Calculated properties

Bi2 S3 Sb2 Te3 (Cm, monoclinic), two-dimensional (2D) nanosheet, 2-layer
functional: PBE+D3(BJ)
remark: doubtful
ionization potential: 5.15 eV

Mo1 Ta1 W12 (P-1, triclinic)
functional: r²SCAN
E_form: -0.04 eV per atom

NaLiNb2O6 (R3)
functional: PBE
mean atomic volume: 12.4 Å³/atom

CdSn5S6 (Pm), neutral S-on-Sn antisite (site 3 of 5), 24-atom cell, from the pure elements
functional: PET-OMat-S (machine-learned potential)
remark: doubtful: it includes the strain energy of another functional's geometry
E_form: 1.81 eV

tantalum monoarsenide (100) (I41md, tetragonal), 8.6 Å thick layer
functional: HSEsol
remark: doubtful: the step to a band edge, which was taken from another method's bands, may not hold here
computed bandgap: 0.00 eV

ordered MgS0.5Se0.5 (11-20) (P3m1, trigonal), 10.4 Å thick layer
functional: revTPSS
electron affinity χ: 3.08 eV

Mg2HgS2Se (P3m1), Bi substituting for Se, 1 in 4
functional: PBEsol+D3
remark: doubtful: it includes the strain energy of another functional's geometry
energy of substitution: 1.85 eV

As2 Pb1 Si1 (R3m, rhombohedral), Al_Si defect, -1.5% biaxial strain in the (0001) plane (indexed on the ordered cell), 1 in 7
functional: PBE+D3(BJ)
remark: doubtful: the moment doesn't fit the electron count, so bands are partly filled on this k-mesh
total magnetic moment per cell: 0.548 μ_B
maximum site-projected spin moment: 0.030 μ_B

Ga1 In5 P6 (P3m1, trigonal)
functional: PBEsol
a-axis lattice constant: 4.106 Å
cell parameter along the c axis: 20.14 Å

Cu3 Ni2 (110) (I4/mmm, tetragonal), 5.3 Å thick layer
functional: r²SCAN
remark: doubtful: it includes the strain energy of another functional's geometry
surface energy σ: 2.07 J/m2

ordered MgCl1.5Br0.5 (11-20) (P-6m2, hexagonal), 10.8 Å thick layer
functional: PBEsol
mean NN distance: 2.429 Å
height difference between the highest and lowest nuclei in the film: 9.918 Å
minimum distance between any two atoms: 2.316 Å

hcp zinc metal (0001), 21.6 Å thick layer
functional: r²SCAN
computed bandgap: 0.00 eV
measured: bulk Zn (P63/mmc): band gap = 0 eV (a metal, no gap)

K2 Li1 Na1 O12 Ta4 (Amm2, orthorhombic)
functional: SevenNet-l3i5 (machine-learned potential)
bulk modulus B: 151 GPa

H2 Li1 N1 (C2, monoclinic), v_Li× defect (14-fold site), 32-atom simulation cell, with respect to the elemental phases
functional: r²SCAN
remark: doubtful: it includes the strain energy of another functional's geometry
E_form: 3.68 eV

ordered CdS0.2Te0.8 (11-20) (R3m, rhombohedral), 9.2 Å thick layer
functional: PET-OMat-S (machine-learned potential)
surface energy σ: 0.17 J/m2

S-phase MgCuAl2
functional: PBE
E_form: -0.19 eV per atom
measured: formation enthalpy = -0.164 eV per atom

S1 Se5 Sn3, P_Se defect (site 4 of 5) in a sheet, 1 out of 15
functional: HSE06
remark: doubtful
ionization potential: 6.38 eV

wurtzite aluminium nitride (P63mc, hexagonal)
functional: HSE06@PBE
computed bandgap: 5.54 eV
measured: band gap = 6.28 eV

Mo1 Nb1 Re1 S6 (Cm, monoclinic), two-dimensional (2D) nanosheet, 2-layer
functional: PBE+D3(BJ)
remark: doubtful
electron affinity χ: 4.46 eV

Co3 Rh1 Ru2 (P3m1, trigonal)
functional: PBEsol
computed bandgap: 0.00 eV

breithauptite (nickel monoantimonide), (10-10) surface, 13.8 Å thick layer
functional: PBE
computed bandgap: 0.00 eV

Co1 P1 W1 (010) (Pnma, orthorhombic), 7.5 Å thick layer
functional: r²SCAN
density of electronic states g(E) within roughly 0.2 eV on either side of the Fermi level: 0.859 states/eV per atom

As1 Bi1 Ni2 (P-6m2, hexagonal)
functional: PBEsol
density of electronic states g(E) within roughly 0.4 eV on either side of the Fermi level: 0.606 states/eV per atom

ordered Ga0.5Al0.5N (Pmn21, orthorhombic), As_N defect (next to 1 Al and 3 Ga), 1 out of 16
functional: PBEsol
computed largest Eg near the Fermi energy: 2.021 eV
computed gap between the highest occupied and lowest unoccupied levels: 2.021 eV